In the lab, LuPt3 (Pm-3m) shows a = 4.027 Å (X-ray powder diffraction). With DFT-r2SCAN, we obtain for AuCu3-type LuPt₃ a lattice parameter a of 4.056 Å.
With rev-vdW-DF2, we obtain for cubic cobaltosic oxide a C33 of 309 GPa, a C44 of 90.0 GPa and a C66 of 90.0 GPa.
Measurements on CoP (Pnma) find a = 5.08, b = 3.28, c = 5.59 Å (powder X-ray diffraction, on the paper's own axes). With DFT-r2SCAN, we obtain for MnP-type cobalt monophosphide a lattice parameter a of 5.004 Å, a b-axis lattice constant of 3.259 Å and a c-axis length of 5.546 Å.
When Mg7Si4O14(OH)2 (Pmma) is measured, the volume is 9.28 Å³/atom (diffraction). Calculations on Mg₇Si₄O₁₄(OH)₂ (C2, no. 5) with DFT-r2SCAN yield a volume per atom of 9.3 Å^3/atom.
Experiment gives GeO2 (P42/mnm) a = 4.396 Å (298 K, X-ray powder diffraction). Calculations on argutite (germanium(IV) oxide) with MS2 yield a lattice parameter a of 4.405 Å and a c-axis length of 2.862 Å.
In the lab, HfB2O5 (P21/c) shows a bulk modulus of 223 GPa (single crystal, synchrotron single-crystal X-ray diffraction in a diamond anvil cell). With optB86b-vdW, we obtain for beta-HfB₂O₅ a B0 of 231 GPa.
In the lab, RbF (Fm-3m) shows a zone-centre LO phonon of 286 cm⁻¹ (NaCl structure, 80 K, inelastic neutron scattering). With HSEsol, we obtain for B1 rubidium fluoride a highest phonon frequency as q → 0 including the nonanalytic term of 274 1/cm and a longitudinal-optical (LO) phonon frequency at the Brillouin zone center of 274 1/cm.
Calculations on AgPd(IO₃)₃ (P-1, no. 2) with revTPSS (remark: it relaxed far from the starting structure) yield a lattice parameter a of 7.183 Å, a b-axis lattice constant of 8.989 Å, a c-axis length of 7.853 Å, a lattice angle α of 65.98 degrees, a unit-cell angle β of 86.04 degrees and a γ of 92.05 degrees.
Experimentally, LiAlSi2O6 (C2/c) has a formation enthalpy of -3053.5 kJ/mol (α-spodumene, 298.15 K). Calculations on spodumene (LiAlSi₂O₆) with revPBE yield a formation energy of -2.60 eV/atom.
As measured, Cu3Au (Pm-3m) has a C44 of 68 GPa (L1_2, single crystal, 298 K). With r2SCAN+D4, we obtain for L12 Cu₃Au a C33 of 210 GPa, a C44 of 78.7 GPa and a C66 of 78.7 GPa.
When OsS2 (Pa-3) is measured, the optical gap is 2.0 eV (298 K). With evGW0, we obtain for erlichmanite (osmium(IV) sulfide) (on the r2SCAN structure) a calculated VBM–CBM gap of 0.46 eV.
With HSEsol, we obtain for Ba₃V₄O₁₃ (C2/c, no. 15) (remark: of the electrons alone, at long wavelengths) a real part of the refractive index of 1.79 and a Δn of 0.0456.